At the PBEsol level, cubic LiCuTi4S8 in F-43m shows a V/N of 17.6 A^3/atom. At the PET-MAD-S 1.6 (machine-learned potential) level, orthorhombic WRuO4 in Cmmm shows a V/N of 10.9 A^3/atom. According to PET-OMat-S (machine-learned potential), spinel ZnCr2Se4 has a V/N of 21.2 A^3/atom. According to MACE-MPA-0 (machine-learned potential), orthorhombic Fe3CoB4 in Pmn2_1 has a V/N of 7.7 A^3/atom. According to MACE-MPA-0+D3(BJ) (machine-learned potential), In2AlGaO6 in Cm has a V/N of 11.8 A^3/atom. At the PBE level, monoclinic In4AsPSb2 in Pm shows a V/N of 32.0 A^3/atom. According to PBEsol, rhombohedral GaAlP2 in R3m has a V/N of 20.3 A^3/atom. Measurements on LaN (Fm-3m) find a volume of 18.30 Å³/atom (diffraction). At the PBEsol level, rock-salt lanthanum nitride in Fm-3m shows a V/N of 18.1 A^3/atom. According to PBEsol, orthorhombic MoReS2Te2 in Imm2 has a V/N of 21.2 A^3/atom. In experiments on TiAl2 (Cmmm), the volume is 16.09 Å³/atom (diffraction). According to PET-MAD-S 1.6 (machine-learned potential), orthorhombic TiAl2 in Cmmm has a V/N of 15.7 A^3/atom. According to PET-OMat-S (machine-learned potential), orthorhombic NbW2 in Cmmm has a V/N of 16.8 A^3/atom. At the BLYP level, orthorhombic CuInF4 in Cmmm shows a V/N of 15.0 A^3/atom. In experiments on Bi2O2Se (I4/mmm), the volume is 18.49 Å³/atom (diffraction). According to rev-vdW-DF2, Bi2O2Se in Fmmm has a V/N of 18.7 A^3/atom. When Sr2GaTaO6 (I4/m) is measured, the volume is 12.27 Å³/atom (298 K, diffraction). At the SevenNet-l3i5 (machine-learned potential) level, tetragonal strontium gallium tantalate (Sr2GaTaO6) in P4/mcc shows a V/N of 12.8 A^3/atom. At the r²SCAN+D3(BJ) level, trigonal Hf2SSe3 in P-3m1 shows a V/N of 24.4 A^3/atom. At the MACE-MPA-0 (machine-learned potential) level, monoclinic InGaAl2O6 in Cm shows a V/N of 11.3 A^3/atom. When Bi2Te3 (R-3m) is measured, the volume is 33.95 Å³/atom (diffraction). At the SevenNet-0+D3(BJ) (machine-learned potential) level, Bi2Te3 in R-3m shows a V/N of 33.5 A^3/atom. According to PET-OMat-S (machine-learned potential), Sc2AlN3 in I4/mmm has a V/N of 10.7 A^3/atom. According to PET-MAD-S 1.6 (machine-learned potential), SnSi5GeC5 in Pm has a V/N of 12.7 A^3/atom. At the PET-OMAD-S (machine-learned potential) level, orthorhombic B4AlAs5 in Imm2 shows a V/N of 15.2 A^3/atom. According to MS2, Sc2YAlSi4O14 in C2 has a V/N of 11.4 A^3/atom. According to PBE, rhombohedral Sr3TiMoO8 in R3m has a V/N of 15.7 A^3/atom. According to PBEsol, hexagonal Mn2BiAs in P-6m2 has a V/N of 18.1 A^3/atom. Experimentally, PbWO4 (I41/a) has a volume of 14.81 Å³/atom (290 K, diffraction). At the PET-OMAD-S (machine-learned potential) level, scheelite-type lead tungstate shows a V/N of 14.8 A^3/atom. At the PET-OMAD-S (machine-learned potential) level, orthorhombic CaCu2Pt3 in Cmmm shows a V/N of 16.3 A^3/atom. At the SevenNet-l3i5 (machine-learned potential) level, trigonal Hg2SSe in P3m1 shows a V/N of 29.0 A^3/atom. According to PBE, trigonal HfTaNb2N4 in P3m1 has a V/N of 11.0 A^3/atom. At the PBEsol level, hexagonal TaVN2 in P-6 shows a V/N of 10.3 A^3/atom. At the PET-MAD-S 1.6+D3(BJ) (machine-learned potential) level, monoclinic MgZnCl4 in C2/m shows a V/N of 21.5 A^3/atom. At the PBE level, HfZrGe2O8 in Pm shows a V/N of 12.0 A^3/atom. At the PET-OMat-S (machine-learned potential) level, Co2NiAl3 in P-3m1 shows a V/N of 11.8 A^3/atom. In the lab, SiO2 (P6222) shows a volume of 13.23 Å³/atom (diffraction). At the PBE+D3 level, SiO2 in P6222 shows a V/N of 13.8 A^3/atom.